Compound	Space group	Case	Method	Remark	Result	observed
wurtzite BP	P63mc	-3.6% uniaxial strain along [0001], other dimensions held	HSE06	-	computed smallest direct gap 3.452 eV	BP (F-43m): smallest direct gap = 4.25 eV (film, photo- and electroreflectance)
SnGaKS4	I-4, no. 82	biaxial ε_∥ = +0.75%, (001) plane	HSE06	-	computed smallest direct gap 3.486 eV	unstrained SnGaKS4 (cubic, Pa-3): band gap = 2.1 eV
AlHg2AgTe4	I-42m, no. 121	at 6 gigapascals	r2SCAN0	-	computed smallest direct gap 2.170 eV	-
CsHO	Cmc2_1, no. 36	using the RbHO cell parameters	evGW0@r2SCAN	-	computed smallest direct gap 6.210 eV	-
germanium selenide (GeSe)	R-3m, no. 166	-	r2SCAN+rVV10+SOC	doubtful: the gap is so narrow that the bands may be crossed or inverted	computed smallest direct gap 0.257 eV	GeSe (Pnma): smallest direct gap = 1.15 eV (single crystal, room-temperature absorption)
InAl2N3	P3m1	-	DD-RSH-CAM	-	computed smallest direct gap 2.667 eV	-
rubidium hexabromotitanate(IV) (Rb2TiBr6)	I4/m, no. 87	-	PBEsol	-	computed smallest direct gap 1.445 eV	-
Al2HgTe4	P-42m, no. 111	-	GW (G₀W₀@HSE06)	-	computed smallest direct gap 1.869 eV	-
copper indium telluride (CuInTe2)	I-42d, no. 122	-	HSE06	-	computed smallest direct gap 0.976 eV	band gap = 0.95 eV
ordered CdSe0.4Te0.6	R3m, no. 160	-	HISS	-	computed smallest direct gap 1.370 eV	-
ordered Ge0.8Sn0.2Te	Immm, no. 71	-	r2SCAN0+SOC	-	computed smallest direct gap 0.565 eV	-
Zn3Mg4O7	I4/mmm, no. 139	biaxial ε_∥ = -4.5%, (001) plane	HSE06	-	computed smallest direct gap 4.679 eV	-
ordered SrSe0.5Te0.5	R3m, no. 160	-	HSE06	-	computed smallest direct gap 3.236 eV	-
AlGaIn2N4	Pm, no. 6	-	HISS+SOC	-	computed smallest direct gap 2.414 eV	-
MgLiNaSe2	I-4m2, no. 119	-	HSE06	-	computed smallest direct gap 3.038 eV	-
Cs2SeF2Cl4	I4/mmm, no. 139	uniaxial strain ∥ [110]: +2.25%, transverse dimensions constant	HSE06	-	computed smallest direct gap 3.812 eV	-
Bi2CdSr2	Cmc2_1, no. 36	-	r2SCAN	-	computed smallest direct gap 0.413 eV	-
TiSi3C4	P-4m2, no. 115	at 16 gigapascals	HSE06	-	computed smallest direct gap 2.204 eV	-
barium yttrium oxide (BaY2O4)	Cmcm, no. 63	-	HSEsol	-	computed smallest direct gap 4.349 eV	-
SnHgAg2S4	I-42m, no. 121	uniaxial strain ∥ [001]: +1%, transverse dimensions constant	HISS	-	computed smallest direct gap 1.548 eV; energy relative to the unstrained cell 0.558 meV/atom; uniaxial stress, positive in tension 0.723 GPa	unstrained SnHgAg2S4 (wurtzite-stannite, Pmn21): band gap = 1.32 eV
Al2Ga2AsSb3	R3m, no. 160	using the Ga2Al2PSb3 cell parameters	HSE06	-	computed smallest direct gap 0.212 eV	-
zinc-blende ZnSe	F-43m	at 1 GPa	N12-SX	-	computed smallest direct gap 2.550 eV	ZnSe (F-43m) at ambient pressure: band gap = 2.67 eV (300 K, direct)
ZnSr2BaTe4	P2/m, no. 10	-	MN15	-	computed smallest direct gap 2.310 eV	-
zirconium germanate (ZrGeO4)	Cmmm, no. 65	at 4 gigapascals	vdW-DF-cx	-	computed smallest direct gap 1.202 eV	-